Simulation summary

orthorhombic MgZn2O3 (Immm, orthorhombic) by DD-r²SCANH with spin-orbit coupling => calculated energy band gap 4.68 eV [lab value: MgZn2O3 (alloy, P63mc): band gap = 3.99 eV (film, optical transmission)]
hexagonal ZnAl5 (P6_3/mmc, hexagonal) by DFT-r2SCAN => CIE 1976 a,b chroma 1, perceptual lightness L* 97, b* value 1, minimum plasma energy over polarizations 8.84 eV, intermediate-to-maximum principal plasma frequency ratio 1, fraction of incident solar radiation absorbed by a flat surface 9 %
Ta2V4O9 (P-3c1) by r²SCANh => maximum local magnetic moment 2.02 μ_B, net magnetization 0.00 T, magnetic energy difference ΔE = E_other − E_FM (lowest-energy other order) -234 meV per magnetic atom
tetragonal Mg4Ge (P4/nmm, tetragonal) by vdW-DF-cx => volume per atom 22.5 A^3/atom